Calculated properties

[r²SCAN+U] FeInF6 in R-3: cell volume per atom = 13.6 A^3/atom
[PBEsol+DMFT at 600 K with a fixed double counting, paramagnetic] GaCoMn2 in Fm-3m, No. 225: PM-state E_gap (DMFT) = 0.0 eV, highest DMFT-calculated instantaneous local moment along the quantization axis = 3.43 Bohr magnetons, long-time μ_loc (DMFT) = 3.19 Bohr magnetons; vs measured: GaCoMn2 (F-43m): band gap = 0 eV (metallic, no gap)
[the Wannier-Mott model (on r²SCAN's masses and permittivity)] CdBa2Te3 in Pnma, No. 62 (remark: by the Wannier-Mott model): S1 exciton binding energy on the G₀W₀ band structure = 0.075 eV
[r2SCAN] Mn6ZnGeN2 in P4/mmm, (001) surface: surface energy per unit area = 1.08 J/m2
[r²SCAN+rVV10] BeCd3S4 in I-42m, No. 121: shear modulus = 24 GPa, Young modulus = 64 GPa
[r²SCAN+U] MgNiGe2O6 in C2/c: total magnetic moment per atom = 0.00 μ_B/atom
[r²SCAN+U] Li2Fe2Si3O10 in P1: computed energy band gap = 2.87 eV
[r2SCAN] Pb3Ir2 in R-3c, No. 167: bulk elastic modulus = 103 GPa
[a photovoltaic cell's simulation (drift-diffusion, with HSE06's gap and AMSET on r²SCAN's bands)] orthorhombic CdP2: solar cell efficiency = 7.5 %, FF under sunlight = 85 %, short-circuit current per unit incident power under solar illumination = 67 mA/W, open-circuit voltage under solar illumination = 1.34 V
[r2SCAN] behierite (TaBO4): shear modulus = 171 GPa, Young modulus = 432 GPa
[r2SCAN] Fe5Al6 in I4/mmm: largest local moment = 2.23 Bohr magnetons, μ0M = 0.00 T, absolute value of the spin polarization at EF = 0.00 %, energy advantage of parallel spin alignment over the best alternative arrangement = -61.7 meV per magnetic atom
[r²SCAN+D4] Ge3Te4 in R-3m: computed energy band gap = 0.00 eV